{"compound": "anatase TiO2 with 1 Sc for Ti and 1 interstitial Li in 8 formula units", "system": "lowest arrangement found, stress-free, space group Cmm2, the ideal anatase cell's axes a ≤ b", "method": "LDA", "remark": "not checked against measurements; functionals give different space groups", "cell length a [angstrom]": 3.785, "b lattice parameter [angstrom]": 3.817, "cell length c [angstrom]": 9.413, "volume per f.u. [Å3]": 34.01}
{"compound": "Ta5As4", "space_group": "I4/m", "method": "r2SCAN", "a-axis length [angstrom]": 9.833, "unit cell dimension c [angstrom]": 3.447, "expt.": "a = 9.797, c = 3.43 Å (diffraction)"}
{"compound": "polar orthorhombic (Pca21) ZrO2 with Sc on 3.12% of the cation sites and Nb on 3.12% of the cation sites", "system": "stress-free, one quasi-random Zr30ScNbO64 cell", "method": "r2SCAN", "remark": "not checked against measurements", "a-axis lattice parameter [angstrom]": 5.281, "unit-cell parameter b [angstrom]": 5.064, "c-axis length [angstrom]": 5.091}
{"compound": "wurtzite Al0.75Sc0.25N co-doped with Ca (8.33% of cation sites) and Ti (8.33% of cation sites)", "system": "unstressed, disorder represented by a single Al28Sc12Ti4Ca4N48 quasirandom cell", "method": "LDA", "remark": "not checked against measurements", "a-axis lattice parameter [angstrom]": 3.287, "c-axis length [angstrom]": 4.927}
{"compound": "rock salt AlN with Mg on 16.7% of the cation sites and Si on 16.7% of the cation sites", "system": "stress-free, one quasi-random Al32Mg8Si8N48 cell", "method": "LDA", "remark": "not checked against measurements", "a-axis lattice parameter [angstrom]": 4.023}
{"compound": "wurtzite GaN with La on 16.7% of the cation sites", "system": "(0001) film at +2% biaxial strain, one quasi-random Ga40La8N48 cell", "method": "PBEsol", "remark": "not checked against measurements", "a-axis lattice parameter [angstrom]": 3.382, "c-axis length [angstrom]": 5.252}
{"compound": "vacancy-compensated Yb-doped Pca2₁ ZrO2, Yb on 6.25% of cation sites and vacancies on 1.56% of O sites", "system": "unstressed, disorder represented by a single Zr30Yb2O63 quasirandom cell", "method": "r²SCAN+rVV10", "remark": "not checked against measurements", "a-axis lattice parameter [angstrom]": 5.276, "unit-cell parameter b [angstrom]": 5.072, "c-axis length [angstrom]": 5.107}
{"compound": "(Al, Ta) co-doped rutile TiO2 with 1 Al and 1 Ta on Ti sites in 8 formula units", "system": "most energetically favorable configuration examined, (110) film with -2% biaxial misfit strain, symmetry Cm, ideal rutile parent-cell axes a ≤ b", "method": "PBEsol", "remark": "not checked against measurements; for one orientation of the dopants", "cell length a [angstrom]": 4.575, "b lattice parameter [angstrom]": 4.575, "cell length c [angstrom]": 2.890, "volume per f.u. [Å3]": 30.24, "maximum lattice angle deviation from 90° [deg]": 1.6}
{"compound": "ZrO2:Ge (Pca2₁, Ge on 6.25% of cation sites)", "system": "unstressed, disorder represented by a single Zr30Ge2O64 quasirandom cell", "method": "HSE06", "remark": "not checked against measurements", "a-axis lattice parameter [angstrom]": 5.306, "unit-cell parameter b [angstrom]": 5.037, "c-axis length [angstrom]": 5.068}
{"compound": "wurtzite Zn0.67Mg0.33O with 4.17% uncompensated vacancies on the oxygen sublattice", "system": "unstressed, disorder represented by a single Zn32Mg16O46 quasirandom cell", "method": "HSE06", "remark": "not checked against measurements", "a-axis lattice parameter [angstrom]": 3.240, "c-axis length [angstrom]": 5.146}
{"compound": "wurtzite Al0.75Sc0.25N co-doped with Ca (2.08% of cation sites) and Hf (2.08% of cation sites)", "system": "unstressed, disorder represented by a single Al34Sc12HfCaN48 quasirandom cell", "method": "LDA", "remark": "not checked against measurements", "a-axis lattice parameter [angstrom]": 3.225, "c-axis length [angstrom]": 4.959}
{"compound": "zinc blende GaN doped with 50% Y on the cation sites", "system": "unstressed, disorder represented by a single Ga24Y24N48 quasirandom cell", "method": "r2SCAN", "remark": "not checked against measurements", "a-axis lattice parameter [angstrom]": 4.876}
{"compound": "SrTiO3 crystallized in a perovskite lattice", "system": "(111) film clamped to the lattice of CaRuO3, space group P-1, pseudocubic axes a ≤ b ≤ c", "method": "PBEsol", "remark": "not checked against measurements", "cell length a [angstrom]": 3.844, "b lattice parameter [angstrom]": 3.858, "cell length c [angstrom]": 3.862, "volume per f.u. [Å3]": 57.24, "average inter-octahedral bond angle at the shared anions [deg]": 169.4, "maximum lattice angle deviation from 90° [deg]": 1.5}
{"compound": "LaAuGe", "space_group": "P63mc", "method": "r2SCAN", "a-axis length [angstrom]": 4.485, "unit cell dimension c [angstrom]": 8.245, "expt.": "a = 4.462, c = 8.161 Å (diffraction)"}
{"compound": "rutile TiO2 with 2 Ti replaced by Ca and 2 oxygen vacancies in a supercell of 8 formula units", "system": "lowest arrangement found, stress-free, space group Ima2, the ideal rutile cell's axes a ≤ b", "method": "r²SCAN+rVV10", "remark": "not checked against measurements; the rutile cell is probably only metastable; the rutile cell is partly reconstructed", "cell length a [angstrom]": 4.739, "b lattice parameter [angstrom]": 4.739, "cell length c [angstrom]": 3.204, "volume per f.u. [Å3]": 35.44, "maximum lattice angle deviation from 90° [deg]": 9.9}
{"compound": "polar orthorhombic (Pca21) Hf0.5Zr0.5O2 with uncompensated vacancies on 3.12% of the O sites", "system": "(111) film at 0% biaxial strain, one quasi-random Hf16Zr16O62 cell", "method": "r²SCAN+rVV10", "remark": "not checked against measurements", "a-axis lattice parameter [angstrom]": 5.247, "unit-cell parameter b [angstrom]": 5.044, "c-axis length [angstrom]": 5.042}
{"compound": "layered hexagonal AlN (layers constrained to be planar) with 16.7% of the cations replaced by La atoms that fill adjacent basal planes one after another", "system": "Al40La8N48 supercell, zero stress", "method": "LDA", "remark": "not checked against measurements", "a-axis lattice parameter [angstrom]": 3.452, "c-axis length [angstrom]": 4.440}
{"compound": "Y,Ta-codoped polar orthorhombic HfO2 (Pca2₁) with 6.25% Y and 6.25% Ta on the cation sites", "system": "unstressed, disorder represented by a single Hf28Y2Ta2O64 quasirandom cell", "method": "PBEsol", "remark": "not checked against measurements", "a-axis lattice parameter [angstrom]": 5.235, "unit-cell parameter b [angstrom]": 5.029, "c-axis length [angstrom]": 5.053}
{"compound": "vacancy-compensated Sr-doped Pca2₁ Hf0.5Zr0.5O2, Sr on 3.12% of cation sites and vacancies on 1.56% of O sites", "system": "(111) film, biaxial strain ε = +1%, one quasi-random cation arrangement in a Zr16Hf15SrO63 cell", "method": "LDA", "remark": "not checked against measurements", "a-axis lattice parameter [angstrom]": 5.226, "unit-cell parameter b [angstrom]": 5.025, "c-axis length [angstrom]": 5.053}
{"compound": "Mg/Zr co-doped zinc-blende AlN (25% Mg and 25% Zr, as fractions of cation sites)", "system": "unstressed, disorder represented by a single Al24Mg12Zr12N48 quasirandom cell", "method": "PBEsol", "remark": "not checked against measurements", "a-axis lattice parameter [angstrom]": 4.605}
{"compound": "wurtzite-structure AlN with 25% of its cation sites occupied by Sc", "system": "(0001) film, biaxial strain ε = 0%, one quasi-random cation arrangement in an Al36Sc12N48 cell", "method": "r2SCAN", "remark": "not checked against measurements", "a-axis lattice parameter [angstrom]": 3.223, "c-axis length [angstrom]": 5.010}
{"compound": "wurtzite GaN co-doped with Ca (25% of cation sites) and Si (25% of cation sites)", "system": "unstressed, disorder represented by a single Ga24Ca12Si12N48 quasirandom cell", "method": "PBEsol", "remark": "not checked against measurements", "a-axis lattice parameter [angstrom]": 3.281, "c-axis length [angstrom]": 5.180}
{"compound": "polar orthorhombic (Pca21) HfO2 with Ba on 3.12% of the cation sites and compensating vacancies on 1.56% of the O sites", "system": "(001) film at +2% biaxial strain, one quasi-random Hf31BaO63 cell", "method": "LDA", "remark": "not checked against measurements", "a-axis lattice parameter [angstrom]": 5.306, "unit-cell parameter b [angstrom]": 5.078, "c-axis length [angstrom]": 4.960}
{"compound": "vacancy-compensated Er-doped Pca2₁ ZrO2, Er on 6.25% of cation sites and vacancies on 1.56% of O sites", "system": "unstressed, disorder represented by a single Zr30Er2O63 quasirandom cell", "method": "r²SCAN+rVV10", "remark": "not checked against measurements", "a-axis lattice parameter [angstrom]": 5.279, "unit-cell parameter b [angstrom]": 5.075, "c-axis length [angstrom]": 5.109}
{"compound": "Lu,Nb-codoped polar orthorhombic ZrO2 (Pca2₁) with 6.25% Lu and 6.25% Nb on the cation sites", "system": "unstressed, disorder represented by a single Zr28Lu2Nb2O64 quasirandom cell", "method": "r²SCAN+rVV10", "remark": "not checked against measurements", "a-axis lattice parameter [angstrom]": 5.270, "unit-cell parameter b [angstrom]": 5.060, "c-axis length [angstrom]": 5.084}
{"compound": "rocksalt-structured MgO/BeO superlattice with (001) interfaces", "system": "5/1 stacking of cation planes, fully relaxed cell, P21 symmetry, pseudocubic setting a ≤ b", "method": "r²SCAN+rVV10", "remark": "not checked against measurements; functionals give different space groups", "cell length a [angstrom]": 4.194, "b lattice parameter [angstrom]": 4.202, "cell length c [angstrom]": 4.095, "volume per f.u. [Å3]": 18.04, "maximum lattice angle deviation from 90° [deg]": 0.7}
{"compound": "rs-GaN with 8.33 cation% Sb", "system": "unstressed, disorder represented by a single Ga44Sb4N48 quasirandom cell", "method": "LDA", "remark": "not checked against measurements", "a-axis lattice parameter [angstrom]": 4.262}
{"compound": "layered hexagonal ZnO with buckling suppressed by constraint", "system": "wz (0001) in-plane lattice, ε∥ = -3%", "method": "LDA", "remark": "not checked against measurements", "a-axis lattice parameter [angstrom]": 3.092, "c-axis length [angstrom]": 5.066}
{"compound": "TiO2 in the anatase structure with Ti-site substitution of 1 Zr per 16 f.u.", "system": "space group P-4m2, zero stress, ideal anatase axes with a ≤ b", "method": "PBEsol", "remark": "not checked against measurements", "cell length a [angstrom]": 3.783, "b lattice parameter [angstrom]": 3.783, "cell length c [angstrom]": 9.637, "volume per f.u. [Å3]": 34.48}
{"compound": "rock salt Al0.67Sc0.33N with B on 2.08% of the cation sites", "system": "stress-free, one quasi-random Al31Sc16BN48 cell", "method": "r²SCAN+rVV10", "remark": "not checked against measurements", "a-axis lattice parameter [angstrom]": 4.216}
{"compound": "layered hexagonal (held flat) ZnO with Mg on 25% of the cation sites, with the dopants filling adjacent basal planes in turn", "system": "stress-free, Zn36Mg12O48 cell", "method": "PBEsol", "remark": "not checked against measurements", "a-axis lattice parameter [angstrom]": 3.442, "c-axis length [angstrom]": 4.371}
{"compound": "wurtzite-structure AlN with 8.33% of its cation sites occupied by Gd", "system": "(0001) film, biaxial strain ε = +1%, one quasi-random cation arrangement in an Al44Gd4N48 cell", "method": "LDA", "remark": "not checked against measurements", "a-axis lattice parameter [angstrom]": 3.183, "c-axis length [angstrom]": 4.961}